PET-MAD-S 1.6+D3(BJ) (machine-learned potential) gives PbZnSiSe$_4$ (I-4) an elastic stiffness coefficient c$_{11}$ of 49.60 GPa, an elastic stiffness coefficient c$_{12}$ of 43.57 GPa, an elastic stiffness coefficient c$_{13}$ of 21.70 GPa, an elastic stiffness coefficient c$_{33}$ of 40.51 GPa and an elastic stiffness coefficient c$_{44}$ of -31.10 GPa.

PBEsol gives NaSr2O6I (Fm-3m) an a of 8.105 angstrom, a calculated density of 5.255 g/cm^3 and a ⟨d$_{NN}$⟩ of 2.104 angstrom.

r2SCAN gives ordered Sr$_{0.5}$Ca$_{0.5}$RuO$_3$ (I-42m) (uniaxial strain ε = +2% along [100]) a volume per atom of 11.9 A^3/atom.

PBE predicts that ordered CsCuBr$_{2.5}$I$_{0.5}$ (Fmm2) has a lowest zone-center optical phonon frequency (negative if imaginary) of 20.61 1/cm.

PBE gives NaRb3H4 (Pmmm) (+1% uniaxial strain along [010]) a longest center-to-vertex distance in the Rb coordination polyhedron of 3.088 angstrom and an average Poisson strain of -0.172 %.

MACE-MPA-0 (machine-learned potential) gives PbAl2TiO6 (I-42m) a ΔE$_f$ of -2.50 eV/atom.

PBE predicts that HfWGe2Si2 (C2) has a volume per atom of 16.0 A^3/atom.

PBEsol predicts that ordered W$_{0.75}$Mo$_{0.25}$SeTe (Pmm2) (uniaxial strain ε = +1% along [001]) (remark: doubtful) has a conduction-band effective mass of 0.58 m₀.

GFN1-xTB (tight binding) predicts that ordered Si$_{0.5}$Ge$_{0.5}$ (P2$_1$) has an elastic-constant Debye temperature T$_D$ of 372.1 K.

PET-OMAD-S (machine-learned potential) predicts that perovskite barium zirconium sulfide has a Hill shear modulus of 29.58 GPa, a Young's modulus (Voigt–Reuss–Hill average) of 74.57 GPa, a Poisson's ratio ν$_H$ in the Hill approximation of 0.260, a polycrystalline longitudinal sound velocity of 4.477 km/s, a speed of sound (shear waves, polycrystal) of 2.548 km/s and an elastic-constant Debye temperature T$_D$ of 293.7 K. Measurements on it find a Young's modulus of 84.2 GPa (single crystal, nanoindentation).

PBE predicts that In$_2$GaAs$_3$ (P3m1) (P3m1-type order, 33% pairs of dissimilar atoms) has an a of 4.264 angstrom, a lattice parameter c of 21.12 angstrom, a calculated density of 5.234 g/cm^3 and a ⟨d$_{NN}$⟩ of 2.586 angstrom.

PBE+D3(BJ) gives LiBO2 (I-42d) (-1.5% uniaxial strain along [001]) a theoretical VBM–CBM gap of 7.46 eV. Measurements on unstrained LiBO2 (P21/c) find an optical gap of 7.56 eV (vacuum-UV transmission cutoff).

PBE gives AgTlTe (Pnma) ((001) in-plane biaxial strain of +0.8%) a strain energy of 0.328 meV atom⁻¹ and an average in-plane stress (σ$_{xx}$ + σ$_{yy}$)/2 (tensile > 0) of 0.231 GPa.

PBEsol predicts that a free-standing 2D crystal of TaMoS$_2$Se$_2$ has a work function φ of 5.08 eV.

PBE+D3 gives In2GaAlO6 (Cm) (+0.75% uniaxial strain along [010]) a theoretical minimum direct band gap of 2.096 eV.

PBE predicts that Li$_2$TiWO$_6$ (R3) has a lowest zone-center optical phonon frequency (negative if imaginary) of 149.0 1/cm.